First-principles data

stannite Cu2CdSnS4 (I-42m) | DFT-HSE06 | theoretical least direct gap 1.07 eV | theoretical band gap with spin-orbit coupling 1.06 eV | theoretical least direct gap with spin-orbit coupling 1.06 eV [expt.: band gap = 1.24 eV (stannite, 300 K, direct, average or recommended value), band gap = 1.38 eV]
orthorhombic ordered Cs0.2K0.8Br (Immm, #71) | r2SCAN+rVV10 | theoretical least direct gap 4.91 eV
monoclinic La5O4(SeO3)2Br3 (C2/m, #12) | DFT-HSE06 | theoretical least direct gap 4.98 eV | theoretical band gap with spin-orbit coupling 4.88 eV
hexagonal YbNb3O6 (P6322, #182) | DFT-HSE06 | theoretical least direct gap 0.21 eV
Pa3UN7 (Cmcm) | DFT-HSE06 | theoretical least direct gap 2.39 eV | theoretical band gap with spin-orbit coupling 2.32 eV | theoretical least direct gap with spin-orbit coupling 2.33 eV
orthorhombic C5H5NO2 (P212121, #19) | DFT-HSE06 | theoretical least direct gap 4.73 eV | theoretical band gap with spin-orbit coupling 4.72 eV
triclinic C16H12Br2CuN8 (P-1, #2) | DFT-HSE06 | theoretical least direct gap 2.99 eV
orthorhombic CsZn2AsH2 (Cmcm, #63) | DFT-HSE06 | theoretical least direct gap 2.87 eV | theoretical band gap with spin-orbit coupling 2.70 eV
Rb2Cd3Sn2S8 (P-1) | r2SCAN+rVV10 | theoretical least direct gap 2.35 eV | theoretical band gap with spin-orbit coupling 2.28 eV
MgBr2·9H2O (C2/c) | DFT-HSE06 | theoretical least direct gap 5.85 eV | theoretical band gap with spin-orbit coupling 5.76 eV
orthorhombic UVN2 (Pnma, #62) | DFT-HSE06 | theoretical least direct gap 0.20 eV
LiAgBr2 (P3m1) | DFT-HSE06 | theoretical least direct gap 3.44 eV | theoretical band gap with spin-orbit coupling 3.37 eV